Calculated properties

## WC-type HfN
PET-OMAD-S (machine-learned potential) results
volume: 11.7 Å^3/atom
observed: HfN (Fm-3m): volume = 11.53 Å³/atom (diffraction)

## Ba3PbTa2O9 (P63/mmc, no. 194)
HSE06@PBE results
calculated band gap: 4.17 eV

## SiGe (I-4m2, no. 119)
PBEsol results
lowest zone-center optical phonon frequency (negative if imaginary): 82.74 cm⁻¹

## Cd3Mg3S5Te (P3m1, no. 156), under +6.75% shear between [0001] and [1-100]
PBEsol results
calculated band gap: 0.17 eV

## Fe3Co5 (Pmm2, no. 25), +1.5% strain applied along the [001] axis
PBE results
longest Fe–neighbour distance in the first coordination sphere: 2.485 Å
average Poisson strain: -0.378 %

## InS (C2/m, no. 12), +1% equibiaxial strain in (010)
GW (G0W0 from PBE) results
calculated band gap: 1.25 eV
observed: unstrained InS (orthorhombic, Pnnm): band gap = 2.07 eV (4.2 K)

## FeVN2 (R-3m)
PBE results
volume: 8.3 Å^3/atom

## Ta3SiGe4 (P-43m, no. 215)
rev-vdW-DF2 results
calculated band gap: 0.00 eV